compound & space group & system & method & remark & computed electronic band gap [eV] & experiment \\
\hline
tetragonal SrAl4 & I4/mmm & - & GGA-PBEsol & - & 0.00 & - \\
monoclinic BiSb5Te9 & Cm & 2D sheet, 2 layers thick & PBE+D3(BJ) & - & 0.40 & - \\
Sc2AlN3 & Immm & - & GGA-PBEsol & - & 0.44 & - \\
trigonal Sn3SSe2(10-10) slab & P-3m1 & t_film = 14.4 Å & HSE06 hybrid DFT & doubtful: the step to a band edge, which was taken from another method's bands, may not hold here & 0.58 & - \\
trigonal GaAl5N6 & P31m & - & HSE06@PBE & - & 5.13 & - \\
monoclinic YSc4AlIn2N8 & Pm & - & r²SCAN+rVV10 & - & 1.29 & - \\
orthorhombic NaBiS2(0 1 0) slab & Fdd2 & t_film = 5.8 Å & HSE06@PBE & - & 1.54 & NaBiS2 (alloy, Fm-3m): band gap 1.4 eV (nanostructure, optical absorption) \\
hexagonal Al4B4N4As3P & P-6m2 & - & PBE+D3(BJ) & - & 0.00 & - \\
GaAlAsP & I212121 & - & HSE06@PBE & - & 2.12 & - \\
orthorhombic GeSiO4(1 0 0) slab & Cmmm & t_film = 6.1 Å & HSE06@PBE & - & 4.92 & - \\
wurtzite BN & - & - & HSEsol & - & 6.41 & BN (hexagonal, P63/mmc): band gap 5.96 eV (indirect) \\
rhombohedral Cd3GeS4 & R3m & - & GGA-PBEsol & - & 0.00 & - \\
monoclinic Pb6Te2SSe3 & Cm & - & revTPSS & - & 0.23 & - \\
hexagonal In2SeS & P63mc & - & HSE06@PBE & - & 1.22 & - \\
trigonal In4ScAlAs6 & P3m1 & - & HSE06 hybrid DFT & - & 1.18 & - \\
monoclinic Sn3S4Se2 & Cm & 2D sheet, 1 monolayer & vdW-DF-cx & - & 1.02 & - \\
rhombohedral GeSb2SeTe3 & R3m & 2D sheet, 1 monolayer & HSE03 & - & 0.32 & - \\
CuPt-ordered GaAlAs2(11-20) slab & R3m & t_film = 8.0 Å & GGA-PBE & - & 1.04 & - \\
orthorhombic WMoSe4 & Pmmn & 2D sheet, 5 layers thick & HSE06@PBE & - & 1.34 & Mo0.5W0.5Se2 (monolayer, P63/mmc): optical gap 1.63 eV (monolayer, 12 K, photoluminescence) \\
orthorhombic YbH2 & Pnma & - & GGA-PBEsol & 4f levels left out & 2.54 & - \\
rhombohedral InAlO3 & R32 & - & HSE06@PBE & - & 4.17 & - \\
monoclinic ZrSnSSe3 & Cm & 2D sheet, 2 layers thick & HSE06@PBE & - & 1.42 & - \\
monoclinic YSc4In3N8 & Pm & - & r²SCAN+rVV10 & - & 1.59 & - \\
TiSnSe & P3m1 & (11-20) surface, 6.7 Å film & GGA-PBE & - & 0.00 & - \\
orthorhombic Na2CrO4 & Cmcm & - & LDA+U & - & 2.90 & - \\
1T-HfSe2 & - & - & r2SCAN meta-GGA & - & 0.59 & band gap 1.31 eV (20 K, transmittance and thermoreflectance) \\
tetragonal ZrSiO4(1 0 0) slab & I-4m2 & t_film = 5.6 Å & HSE06@PBE & - & 5.04 & bulk ZrSiO4 (I41/amd): band gap 7.1 eV (estimate from synchrotron-excited luminescence spectra) \\
orthorhombic WMoN2(1 0 0) slab & Imm2 & t_film = 7.2 Å & rev-vdW-DF2 & - & 0.00 & - \\
rhombohedral SbGaSe2Te & R3m & 2D sheet, 3 layers thick & GGA-PBE & - & 0.00 & - \\
InTe-I(1 0 1) slab & - & t_film = 5.5 Å & GGA-PBE & - & 0.37 & bulk InTe (tetragonal TlSe-type, I4/mcm): band gap 0.4 eV (77 K, scanning tunnelling spectroscopy) \\
InCl & - & (001) thin film, about 9 Å thick, with gold in place of the outermost indium & HSE06 hybrid DFT & - & 3.64 & - \\
rhombohedral Si2CGe(11-20) slab & R3m & t_film = 3.6 Å & GGA-PBE & - & 0.88 & - \\